Simulation summary

## YNbO2(SeO3)2 (space group P21/c)
Boltzmann equation in r2SCAN results
Wigner coherence term as a fraction of the total lattice thermal conductivity at 300 K (r2SCAN, Boltzmann transport): 42.48 %
ratio of maximum to minimum directional lattice thermal conductivity at 300 K from the Boltzmann transport equation with the r2SCAN functional: 1.62
worst-direction phonon thermal conductivity kph at 300 K (Boltzmann transport, r2SCAN): 0.73 W/m-K
mean fractional phonon linewidth at T = 300 K from r²SCAN Boltzmann transport calculations: 4.71 %

## MnHfSi (space group #62)
DFT (r2SCAN) results
density: 9.26 g/cm3
ΔE vs. competing phases: -89 meV atom⁻¹
cohesive energy per atom: 5.50 eV/atom
density of states at the Fermi energy: 0.24 per eV per atom

## Cs2Pt3Se4 (space group Fmmm)
DFT (r2SCAN) results
bulk modulus K: 22 GPa

## TbCuS2 (space group P21/c)
DFT (r2SCAN) results
density: 6.38 g/cm3
ΔE vs. competing phases: -20 meV atom⁻¹

## HfMgO3 (space group #161)
Slack's formula on r2SCAN's elastic constants results
κL (Slack, 300 K): 16.7 W/m-K

## CuAlTe2 (space group I-42d)
an optimally tuned hybrid (PBE-based) results
tuned short-range exact-exchange admixture: 25.6 %
spatial spread of the Wannier orbital on which the hybrid functional is tuned: 5.09 Å²

## CuLuSrS3 (space group #63)
DFT (r2SCAN) results
density: 5.54 g/cm3
ΔE vs. competing phases: -46 meV atom⁻¹
cohesive energy per atom: 5.05 eV/atom

## Cr3MnAl2 (space group P4/mmm)
DFT (r2SCAN) results
formation energy from the elements: -0.14 eV/atom

## Mn3TaHf2 (space group #194)
DFT (r2SCAN) results
largest atom-resolved magnetic moment: 2.87 μB
magnetization: 0.00 T
absolute spin polarisation at the Fermi level: 0.00 %
energy of the lowest non-ferromagnetic order relative to the ferromagnetic state: -45 meV per magnetic atom

## ilmenite-type MgGeO3 (space group #148)
HSE06 with spin-orbit coupling, on the junction's k-mesh results
theoretical SOC-included band gap of the junction's host crystal: 5.93 eV

## Mn3B2O6 (space group #58), (011) face
r2SCAN+U results
ionization energy: 5.20 eV

## L21 InZrCu2
DFT (r2SCAN) results
hyperbolic bandwidth: 0.00 eV
chroma: 9
L*: 71
color coordinate a*: 9
CIELAB yellow-blue coordinate b*: 1
lowest principal plasma energy: 5.22 eV

## PbMnO(BO3) (space group Pnma)
r2SCAN+U results
cell volume per atom: 12.5 Å^3/atom
expt.: volume 12.30 Å³/atom (299 K, diffraction)

## PbLi2GeS4 (space group #121)
DFT (r2SCAN) results
theoretical energy band gap: 2.64 eV
expt.: band gap 2.41 eV (tetragonal)

## BeCdSn2As4 (space group I-42m)
r2SCAN+rVV10 results
κL along the highest-κ direction at 300 K (r2SCAN, BTE): 14.97 W/m-K

## NbCdO3Cl (space group #62)
r2SCAN+rVV10, averaged at 300 K results
average hole effective mass: 8.38 mₑ

## Li4BiFeTe2O12 (space group P1)
DFT (r2SCAN) results
density: 5.91 g/cm3
ΔE vs. competing phases: 56 meV atom⁻¹
cohesive energy per atom: 4.10 eV/atom

## Ho5TlTe4 (space group #87)
r2SCAN, from the optical spectrum results
intraband plasma frequency: 3.57 eV

## Sc3BiTe2 (space group #166), gap: HSE06
r2SCAN+rVV10, with independent particles results
thickness giving an optical density (OD) of 3 at a wavelength of 193 nm: 52 nm
index of refraction of the film at 193 nm: 1.78
imaginary refractive index k of the film at 193 nm: 2.07

## ReSc6O12 (space group #148), temperature: 300
Boltzmann equation in the hybrid HSE06 results
remark: without scattering by spins
average lattice thermal conductivity at 300 K from the Boltzmann transport equation (HSE06): 4.35 W/m-K
lattice thermal conductivity along the least conductive direction at 300 K (BTE, HSE06): 3.92 W/m-K
κL anisotropy (max/min) at 300 K from the HSE06 phonon BTE: 1.33

## Ba3GeO (space group Pnma)
Boltzmann equation in r2SCAN results
proportion of the phonon thermal conductivity due to interband tunnelling at 300 K in r2SCAN: 22.19 %
ratio of maximum to minimum directional lattice thermal conductivity at 300 K from the Boltzmann transport equation with the r2SCAN functional: 1.09
worst-direction phonon thermal conductivity kph at 300 K (Boltzmann transport, r2SCAN): 1.06 W/m-K
mean relative phonon linewidth at 300 K (r2SCAN): 5.5 %
r2SCAN BTE lattice thermal conductivity at 300 K, averaged over x, y and z: 1.11 W/m-K
expt.: thermal conductivity 0.77 W/(m K) (polycrystal, 80.4% dense, 300 K, less the electrons' part, laser flash)

## CuSe2 (space group #205)
isotropic Eliashberg theory in r2SCAN results
isotropic Eliashberg Tc: 2.0 K
expt.: superconducting temperature 2.4 K (pyrite, synthesized under high pressure)

## VMnS3 (space group #11)
DFT (r2SCAN) results
density: 3.82 g/cm3
ΔE vs. competing phases: 40 meV atom⁻¹
cohesive energy per atom: 4.39 eV/atom
density of states at the Fermi energy: 0.34 per eV per atom

## SrBiO2I (space group Cmcm)
r2SCAN's bands fitted to HSE06's (with spin-orbit coupling) results
input bandgap (HSE06+SOC): 3.65 eV